Compound  Space group  Case  Method  Remark  Result  experiment
cinnabar-type cadmium(II) telluride  P3_121, trigonal  -0.5% uniaxial strain along [1-100]  DFT-r2SCAN  without LO-TO splitting  top zone-centre optical mode 161 1/cm  unstrained CdTe (F-43m): highest zone-centre phonon = 141 cm⁻¹ (Raman scattering)
LiNi7  Fm-3m  on the lattice of PtNi7  DFT-HSE06  -  magnetic moment 0.66 μB per atom  -
HfNbTiN3  P312, trigonal  -  DFT-HSE06  -  E_form -1.29 eV/atom  -
Cu8SF6  R-3  -  PET-MAD-S 1.6 (machine-learned potential)  -  V/N 12.8 Å^3/atom  -
LiScS2  P-3m1  -  DFT (LDA)  doubtful: it includes the strain energy of another functional's geometry  E_form -1.91 eV/atom  -
ScAl4Sb5  I-4, tetragonal  -  DFT-r2SCAN  -  mean electronic dielectric constant ε∞ 10.24; polarization-averaged long-wavelength refractive index 3.199  -
Ti2InSb3  P-4m2  -  DFT-PBEsol  -  resistivity ρ at 300 K 42.9 μΩ cm  -
ordered Pb2Si0.5Ge2.5  Cm, monoclinic  -  PET-OMat-S (machine-learned potential)  -  V/N 30.3 Å^3/atom  -
ZrPtAg  I4mm, tetragonal  -  HISS  -  density of states within about 0.2 eV of the Fermi energy 0.271 states/eV per atom; average electron speed at the Fermi level 6.922 10⁵ m/s; Voigt–Reuss–Hill shear modulus 65.86 GPa; isotropic Young's modulus in the Voigt–Reuss–Hill (VRH) scheme 173.3 GPa; C11 219.4 GPa; C12 162.1 GPa  -
Cs2K2OAt2  I4/mmm, tetragonal  -  PET-MAD-S 1.6+D3(BJ) (machine-learned potential)  -  V/N 42.6 Å^3/atom  -
BaSr2MgSi2O8  P-3m1, trigonal  -  PBEsol+U+SOC  -  calculated bandgap 4.85 eV  -
Ca2AlVO6  Fm-3m, cubic  -  DFT-PBEsol  -  B0 192 GPa  -
Y2MoAl3  R-3m  -  rMS-RPBEl  -  V/N 20.4 Å^3/atom  -
methane  I-43m, cubic  at 0.5 GPa  HSE06+D3  doubtful: two programs disagree under rVV10  V/N 8.5 Å^3/atom  -
NaBa4CuC2O10  I-42m  at 6 GPa  DFT-HSE06  -  calculated bandgap 2.91 eV  -
PtCuAl  P-3m1, trigonal  -  rVV10  -  density of states within about 0.2 eV of the Fermi energy 0.311 states/eV per atom  -
SrKTlO2  C2/m, monoclinic  -  HSE06+D3(BJ)  -  calculated bandgap 2.66 eV  -
MgYNO  P4/mmm  -  DFT-PBEsol  -  E_form -2.19 eV/atom  -
InGaSe2  R-3m  -  DFT-PBEsol  -  calculated bandgap 0.00 eV  -
RbNaAu2SeS  Amm2, orthorhombic  -  DFT-HSE06  -  unit-cell edge length a 6.238 Å; unit-cell edge length b 6.428 Å; length of lattice vector c 9.131 Å; volumetric mass density 5.564 g/cm3; mean nearest-neighbor separation 2.625 Å; mean nearest-neighbour (NN) distance of sodium for a coordination number of 13 3.716 Å  -
Al2Te3  R-3m  -  AM05+SOC  -  calculated bandgap 0.00 eV  Al2Te3 (phase not stated): band gap = 2.4 eV
L10 NiFe  -  +3% uniaxial strain along [100], other dimensions held  TPSS  -  density of states within about 0.2 eV of the Fermi energy 0.638 states/eV per atom; average electron speed at the Fermi level 4.589 10⁵ m/s; spin polarisation of the electronic states near the Fermi level -49.73 %; maximum spin magnetic moment on a single atom 2.669 Bohr magnetons; longitudinal stress in uniaxial tension (+) or compression (−) 10.84 GPa  unstrained NiFe (alloy, Fm-3m): ordered moment = 2.6 μB (for Fe, neutron diffuse scattering)
TaCo2Al  P4/mmm, tetragonal  -  DFT-HSE06  -  B0 224 GPa  -
zirconium monosulfide  P4/nmm, tetragonal  +0.8% biaxial strain in the (110) plane  DFT-r2SCAN  -  strain component in the direction normal to (110) -0.237 %  -
CrNb2CN2  Immm  -  PBEsol+SOC  -  magnetic moment 0.00 μB per atom  -
Ta3Pd  Pm-3n, cubic  -  DFT-r2SCAN  without LO-TO splitting  top zone-centre optical mode 255 1/cm  -
B2 NiAl  Pm-3m  +1% uniaxial strain along [110]  EAM (force field)  -  strain energy Es 0.571 meV per atom; longitudinal stress in uniaxial tension (+) or compression (−) 1.631 GPa  -
GeSiS2Se2  C2, monoclinic  -  DFT-r2SCAN  -  E_form -0.50 eV/atom  -
Ba2WAlO6  Fm-3m  -  DFT-HSE06  -  E_form -2.67 eV/atom  -
dihafnium silicide  I4/mcm, tetragonal  +2% uniaxial strain along [110]  PET-MAD-S 1.6 (machine-learned potential)  -  V/N 18.8 Å^3/atom  -
tetragonal hafnium dioxide  -  +1% uniaxial strain along [110]  DFT-r2SCAN  -  strain energy Es 1.575 meV per atom; longitudinal stress in uniaxial tension (+) or compression (−) 4.556 GPa  -
Au6ZnCu2  P-1, triclinic  -  DFT-HSE06  -  V/N 16.0 Å^3/atom  -